First-principles data

Crystal	Space group	System	Theory	Remark	Result	expt.
Zn2AlPN4	I-4	-	DFT-r2SCAN	-	D_calc 4.90 g/cm³; ΔE vs. competing phases -34 meV per atom; E_coh 4.49 eV atom⁻¹	-
InP₃ (indium triphosphide)	R-3m, No. 166	-	r²SCAN+rVV10	-	cell volume per atom 20 A^3/atom	volume 19.79 Å³/atom (diffraction)
ordered In₂Se₁.₅S₁.₅	I4₁md, No. 109	-	r²SCAN+rVV10	-	E_form -0.7 eV atom⁻¹	-
Sc6FePd2	P-62m	compare: mixture	LDA against the same mixture	-	LDA energy relative to the mixture of competing phases 43 meV per atom	-
intermetallic TiReCo₂	Fm-3m, No. 225	-	DFT-r2SCAN	-	D_calc 11.14 g/cm³; ΔE vs. competing phases 90 meV per atom; E_coh 5.53 eV atom⁻¹; D(EF) 0.45 per eV per atom	-
Cu₂SiSe₃	P1, No. 1	(101) slab	DFT-r2SCAN	-	specific surface energy 0.3 J/m2	-
Hf6Ag2Hg4N3	C2/m	(101) surface	DFT-r2SCAN	-	vacuum work function 3.9 eV	-
lithium beryllium oxide Li₂BeO₂	Pna2₁, No. 33	neutral oxygen-site vacancy, at the O-rich extreme	DFT-r2SCAN	-	ΔEf 7.5 eV	-
indium gallium bromide InGaBr₃	Pc, No. 7	-	r²SCANh	-	cell volume per atom 36 A^3/atom	-
zirconium osmium boride ZrOsB	P-62m, No. 189	-	DFT-r2SCAN	with spin-orbit coupling	ΔE vs. competing phases 65 meV per atom	-
InMo3SeS2	Pm	-	r²SCAN+rVV10	-	cell volume per atom 21 A^3/atom	-
sodium molybdenum telluride NaMo₃Te₃	P6₃/m, No. 176	interstitial hydrogen atom	r²SCAN+rVV10	may include the filling of a band	H–host binding energy for a single guest atom -0.45 eV	-